PET-MAD-S 1.6+D3(BJ) (machine-learned potential) gives C6H4F4Br2As2 (space group P-1) a cell volume per atom of 16 Å3/atom.

PBEsol predicts that Hf5Al4 (space group P63/mcm, no. 193) has a cell volume per atom of 19 Å3/atom.

PBEsol predicts that 2H-Si has a cell volume per atom of 20 Å3/atom. Experimentally, Si (Fd-3m) has a volume of 20.02 Å³/atom (diffraction).

PBEsol+D3(BJ) predicts that Ba2ZnO3 (space group Immm, no. 71) (+1% uniaxial strain parallel to [100]) has a cell volume per atom of 17 Å3/atom. As measured, unstrained Ba2ZnO3 (C2/c) has a volume of 17.36 Å³/atom (diffraction).

MACE-MPA-0 (machine-learned potential) predicts that Hf2ZrGeO8 (space group Pm, no. 6) has a cell volume per atom of 20 Å3/atom.

HSE06 gives D019 WCo3 (space group P63/mmc) (+0.8% biaxial strain in the (10-10) plane) (remark: doubtful) a cell volume per atom of 12 Å3/atom. When unstrained WCo3 (P63/mmc) is measured, the volume is 11.69 Å³/atom (diffraction).

r2SCAN gives Cs2LiInCl6 (space group Fm-3m) a cell volume per atom of 28 Å3/atom. Measurements on Cs2LiInCl6 (R-3m) find a volume of 28.02 Å³/atom (diffraction).

r2SCAN gives Ce2Ag2O2TeS (space group Imma, no. 74) a cell volume per atom of 20 Å3/atom.

r2SCAN gives Na3PSe4 (space group Pmn21) a cell volume per atom of 30 Å3/atom.

HSE06 predicts that BeCu2SiS4 (space group I-42m) has a cell volume per atom of 17 Å3/atom.

optB88-vdW predicts that ordered InP0.25As0.75 (space group Amm2, no. 38) has a cell volume per atom of 29 Å3/atom.

HSE06 predicts that LuTaSe4 (space group P2/c, no. 13) (pressure: 1 GPa) has a cell volume per atom of 24 Å3/atom.

rVV10 gives Mo2ReSnS8 (space group Pmm2) (Pmm2 order with 0% unlike pairs) a cell volume per atom of 20 Å3/atom.

PBEsol predicts that AuNiS2 (space group P63/mmc, no. 194) has a cell volume per atom of 17 Å3/atom.

PBE+U gives Cs2Ag3FeO4 (space group Ibam) a cell volume per atom of 20 Å3/atom.

PET-OMAD-S (machine-learned potential) predicts that Sr2OTe (space group P4/nmm) has a cell volume per atom of 26 Å3/atom.